First-principles data

Within r2SCAN+rVV10, K2AgNbO4 (Amm2) is found to have an atomic volume of 15.9 A^3/atom.
Experimentally, HfGeTe4 (Cmc21) has a volume of 29.03 Å³/atom (290 K, diffraction). Within r2SCAN+D4, HfGeTe₄ (Cmc2₁) is found to have an atomic volume of 30.1 A^3/atom.
Within r2SCAN+rVV10, Na2SnO2 (Pbca) is found to have an atomic volume of 16.0 A^3/atom.
Within r2SCAN+D4, HfS₃ (hafnium trisulfide) (P2₁/m) is found to have an atomic volume of 20.7 A^3/atom.
Measurements on SrAu2 (Imma) find a volume of 24.15 Å³/atom (diffraction). Within r²SCAN, SrAu₂ (Imma) is found to have an atomic volume of 24.7 A^3/atom.
Within r²SCAN, YbAg₅ (P6/mmm) is found to have an atomic volume of 20.5 A^3/atom.
Within r2SCAN+rVV10, SrCaTi2O6 (Pbcm) is found to have an atomic volume of 11.5 A^3/atom.
Within r2SCAN+rVV10, TaOF3 (Cmcm) is found to have an atomic volume of 15.8 A^3/atom.
Ta2Ir3ZnSb3 (Imm2) was studied in HSE, where its atomic volume equals 19.5 A^3/atom.
As measured, ZrSiTe (P4/nmm) has a volume of 21.66 Å³/atom (295 K, diffraction). Within r2SCAN+rVV10, ZrSiTe (P4/nmm) is found to have an atomic volume of 22.4 A^3/atom.
Na₃Ti₂O₂(PO₄)₂F (Fmm2) was studied in r²SCAN, where its atomic volume equals 12.1 A^3/atom.
Measurements on Pb2(BO3)F (P63/m) find a volume of 15.75 Å³/atom (296 K, diffraction). Pb₂(BO₃)F (P6₃/m) was studied in r²SCAN, where its atomic volume equals 16.1 A^3/atom.
In the lab, HfGa2 (I41/amd) shows a volume of 17.36 Å³/atom (diffraction). HfGa₂ (Imma) was studied in r²SCAN, where its atomic volume equals 17.0 A^3/atom.
When GeTe (Fm-3m) is measured, the volume is 27.27 Å³/atom (diffraction). GeTe (germanium telluride) (Cmc2₁) was studied in r2SCAN+rVV10, where its atomic volume equals 26.8 A^3/atom.
Within r²SCAN, LaRu₂GeAs (I4mm) is found to have an atomic volume of 18.7 A^3/atom.
Within GGA-PBEsol, KMoO3F (Pnma) is found to have an atomic volume of 15.7 A^3/atom.
TaOCl₂ (tantalum oxide dichloride) (C2/m) was studied in r²SCAN, where its atomic volume equals 21.1 A^3/atom.
Within r²SCAN, Th₂SiH₃ (P-3m1) is found to have an atomic volume of 15.8 A^3/atom.
Measurements on Cu3PS4 (Pmn21) find a volume of 17.52 Å³/atom (diffraction). enargite-type copper thiophosphate was studied in r2SCAN+rVV10, where its atomic volume equals 16.9 A^3/atom.
Within r²SCAN, Pb₂(C₂O₄)Br₂ (C2/m) is found to have an atomic volume of 17.9 A^3/atom.
KNaAu₂H₆ (I-4m2) was studied in r²SCAN, where its atomic volume equals 13.0 A^3/atom.
Hf₂Ti₂Nb₃H (I-4m2) was studied in r²SCAN, where its atomic volume equals 16.9 A^3/atom.
Within r²SCAN, La₂BeO₄ (Pnma) is found to have an atomic volume of 15.0 A^3/atom.
Rb₂Hf₂SnO₇ (P-1) was studied in r²SCAN, where its atomic volume equals 17.3 A^3/atom.
When KTe (P-62m) is measured, the volume is 43.66 Å³/atom (diffraction). Within r²SCAN, KTe (dipotassium ditelluride) (P6₃/mmc) is found to have an atomic volume of 41.6 A^3/atom.
Ge2S3 (Cmcm) was studied in r2SCAN+rVV10, where its atomic volume equals 25.2 A^3/atom.
SrIn (Pm-3m) was studied in r²SCAN, where its atomic volume equals 33.4 A^3/atom.
As measured, MoS2 (R3m) has a volume of 17.61 Å³/atom (diffraction). MoS2 (P-6m2) was studied in r2SCAN+D4, where its atomic volume equals 19.8 A^3/atom.
LuGaGe (Cmcm) was studied in r²SCAN, where its atomic volume equals 19.4 A^3/atom.
Within r2SCAN+rVV10, Zr₇O₉F₁₀ (Pbam) is found to have an atomic volume of 13.8 A^3/atom.
Within HSE06+D3, ZrSe₂S (P2₁/m) is found to have an atomic volume of 21.4 A^3/atom.
Within r²SCAN, Cs₂ThO₃ (cesium thorate) (Cmc2₁) is found to have an atomic volume of 25.3 A^3/atom.